When Sb₃Se₄ (No. 166) (uniaxially strained by -3.6% along [112̄0], zero transverse strain) is calculated with rev-vdW-DF2, the computed energy band gap is 0.00 eV. We ran LDA on C₄H₆Cl₁₀Ge₄ (No. 2) (-0.5% [010] uniaxial strain) and found that its computed energy band gap is 3.94 eV. We ran mBEEF on Ru₇Ag (No. 42) (at the lattice parameters of Co₇Ag) and found that its computed energy band gap is 0.00 eV. We ran HSE06 on Ga₂AsBi (No. 122) (P = 4.5 GPa) and found that its computed energy band gap is 0.39 eV. We ran HSE06 on Ca₂NbN₃ (No. 15) (at the lattice parameters of Sr₂NbN₃) and found that its computed energy band gap is 3.18 eV. We ran non-SCC DFTB+LJ (tight binding) on C₃₀H₁₂O₄ (No. 2) and found that its computed energy band gap is 2.07 eV. In the lab, C30H12O4 (P-1) shows an optical gap of 2.2 eV (film, UV-vis absorption onset). We ran HSE06 on Fe₅B₂ (No. 65) and found that its computed energy band gap is 0.00 eV. When K₂NaLaF₆ (No. 87) (under biaxial strain of -1.5% in the (001) plane) is calculated with vdW-DF3-opt1, the computed energy band gap is 6.08 eV. We ran HSE06 on β-UCdO₄ (+0.8% [001] uniaxial strain) and found that its computed energy band gap is 3.87 eV. We ran r2SCAN on Bi₂S₂Se (No. 58) and found that its computed energy band gap is 1.05 eV. We ran HSEsol on Hf₂RuAl₃ (No. 194) (+3.6% [112̄0] uniaxial strain) and found that its computed energy band gap is 0.00 eV. When MgZnGeO₄ (No. 8) is calculated with HSE06, the computed energy band gap is 3.82 eV. We ran HSEsol on chalcopyrite AgInTe₂ and found that its computed energy band gap is 0.87 eV. Experimentally, it has a band gap of 0.96 eV. We ran r²SCAN0 on BaFeS₂O₈ (No. 164) (+1.5% [0001] uniaxial strain) and found that its computed energy band gap is 5.18 eV. We ran HSE06 on Ca₂Ga₂O₅ (No. 46) (under biaxial strain of +1% in the (001) plane) and found that its computed energy band gap is 3.77 eV. We ran r²SCAN+SOC on Nb₅W₄Co (No. 123) (under biaxial strain of +1.5% in the (100) plane) (remark: not the ground state; doubtful) and found that its computed energy band gap is 0.00 eV. When Cs₂TaOBr₅ (No. 107) is calculated with HSE06, the computed energy band gap is 3.15 eV. When ScAsS (No. 129) is calculated with HSE12, the computed energy band gap is 0.00 eV. We ran r2SCAN on V2Au3Zn (P4/mmm) (on the lattice of V2Pt3Zn) and found that its computed energy band gap is 0.00 eV. When ScZn₃AlO₆ (No. 160) (under biaxial strain of -2.25% in the (112̄0) plane) is calculated with HSE06, the computed energy band gap is 3.91 eV. We ran HSE06 on FeWS2Se2 (C2/m) (on the lattice of SnWS2Se2) and found that its computed energy band gap is 0.00 eV. We ran v2-sregTM on NbWS₂Se₂ (No. 6) (under biaxial strain of +0.8% in the (001) plane) and found that its computed energy band gap is 0.00 eV. When Mg3Pb4S3Se4 (R3m) (+1.12% shear strain between [11-20] and [0001]) is calculated with HSE06, the computed energy band gap is 0.73 eV. We ran SOGGA11 on C₆F₄I₂ (No. 14) (P = 2 GPa) and found that its computed energy band gap is 3.27 eV.